Crystal; Space group; Theory; Result; experiment
tetragonal BaF2 (barium difluoride); #129; PBE0; energy of formation -3.99 eV per atom; BaF2 (Fm-3m): formation enthalpy = -1207.1 kJ/mol (298 K)
rhombohedral Ca3Th3Sb2Se6; #146; r2SCAN+rVV10; "density 6.87 g/cm³; energy above competing phases 122 meV/atom; cohesive energy 5.20 eV/atom"; -
NaAg2BaTe4; I4mm; r2SCAN+rVV10; energy of formation -0.80 eV per atom; -
trigonal Li5Mo3Ir7; #156; GGA-PBE; net moment 0.00 μB per atom; -
monoclinic LiTi2Cl6; #5; r2SCAN+U+rVV10; volume 21.9 Å³ per atom; -
tetragonal MgInSe2; #82; DD-r2SCANH with spin-orbit coupling; excess of the least direct gap over the band gap by DD-r2SCANH 0.77 eV; -
monoclinic Sb6O13; #8; r2SCAN+D3; energy of formation -1.47 eV per atom; Sb6O13 (Fd-3m): formation enthalpy = -2806.8 kJ/mol (298 K)
trigonal Li2SiTeO6; #163; r2SCAN+rVV10; volume 9.7 Å³ per atom; -
rhombohedral FeCl3 (iron trichloride); #148; GGA-PBE; volume 27.7 Å³ per atom; volume = 23.12 Å³/atom (diffraction)
LiMnP; Pnma; r2SCAN+rVV10; net moment 0.00 μB per atom; -
monoclinic ordered Cs0.5Rb0.5CrCl3; #9; r2SCAN+rVV10; net moment 0.00 μB per atom; -
trigonal LuAgTe2; #164; HSE06 hybrid DFT; calculated band gap 1.24 eV; -
tetragonal CaY3Au6; #123; r2SCAN meta-GGA; energy of formation -0.84 eV per atom; -
trigonal Li2Mg3C9Cl8; #164; r2SCAN+rVV10; energy of formation -1.27 eV per atom; -
orthorhombic TmNiBeSi; #63; GGA-PBE; "density 7.35 g/cm³; energy above competing phases 118 meV/atom; states at Fermi level 0.48 per eV per atom"; -
LiEuPSe4; Ama2; r2SCAN+rVV10; volume 25.1 Å³ per atom; -